{"formula": "RuCr2Pd", "sg": "P4/mmm", "xc": "GGA-PBEsol", "formation energy [eV per atom]": 0.3}
{"formula": "rhombohedral bismuth(III) selenide", "xc": "PBEsol+D3", "volume [Å³ per atom]": 27, "experimental value": "volume 28.38 Å³/atom (diffraction)"}